When TiCo2 intermetallic (Fd-3m) (at the lattice parameters of ZrCo2) is calculated with r2SCAN (remark: doubtful; without LO-TO splitting), the highest-frequency Γ mode without LO–TO splitting is 325 cm-1.
When CoNiGeSi (Pmc21) is calculated with PBE, the unit-cell parameter a is 3.272 Å, the b lattice parameter is 5.901 Å, the c is 5.287 Å, the density is 7.104 g/cm^3, the average nearest-neighbor distance ⟨d_NN⟩ is 2.309 Å and the shortest bond length from Ni to its first coordination sphere is 2.293 Å.
We ran PBE+D3(BJ) on Cd2Zn2Se2TeS (P31m) (remark: doubtful: it includes the strain energy of another functional's geometry) and found that its energy relative to the ordered P3m1 structure is -14.86 meV atom⁻¹.
We ran r2SCAN on BaH2 (P63/mmc) and found that its V/N is 17.1 Å³/atom. Experimentally, BaH2 (Pnma) has a volume of 18.54 Å³/atom (diffraction).
When CuZr intermetallic (Pm-3m) (under uniaxial strain of -1% in the [110] direction) is calculated with EAM (force field), the strain-induced change in total energy is 0.893 meV atom⁻¹ and the uniaxial stress (+ tensile, − compressive) is -1.726 GPa.
We ran PBE on WSi3C4 (P3m1) (biaxial ε_∥ = +0.75%, (0001) plane) and found that its density of electronic states g(E) within roughly 0.4 eV on either side of the Fermi level is 0.195 states/eV per atom, its strain-induced change in total energy is 1.900 meV atom⁻¹ and its average in-plane stress (σ_xx + σ_yy)/2 (tensile > 0) is 3.680 GPa.
We ran PBEsol on Ba2TiO4 (barium titanium oxide) (I4/mmm) (at the lattice parameters of Ba2HfO4) and found that its theoretical energy band gap is 1.68 eV.
We ran rev-vdW-DF2 on WC (tungsten carbide) (Fm-3m) and found that its V/N is 10.5 Å³/atom. Measurements on WC (P-6m2) find a volume of 10.32 Å³/atom (diffraction).
When Mg4Sn3SiAs8 (P3m1) is calculated with PBE, the density is 4.061 g/cm^3, the average nearest-neighbor distance ⟨d_NN⟩ is 2.523 Å, the unit-cell parameter a is 8.545 Å, the c is 6.988 Å and the mean first-shell distance at the As site is 2.569 Å.
We ran GW (G0W0 from PBE) on LiAsSe2 (C2/m) and found that its theoretical energy band gap is 0.68 eV. In the lab, LiAsSe2 (Cc) shows a band gap of 1.11 eV (powder).
When NbSiC2 (P-4m2) (Pm ordering, 67% unlike pairs) is calculated with PBE, the theoretical energy band gap is 0.00 eV.
We ran PBEsol on SnSi6Ge7 (R3m) (+2% uniaxial strain along [0001]) and found that its strain-induced change in total energy is 3.958 meV atom⁻¹ and its uniaxial stress (+ tensile, − compressive) is 2.920 GPa.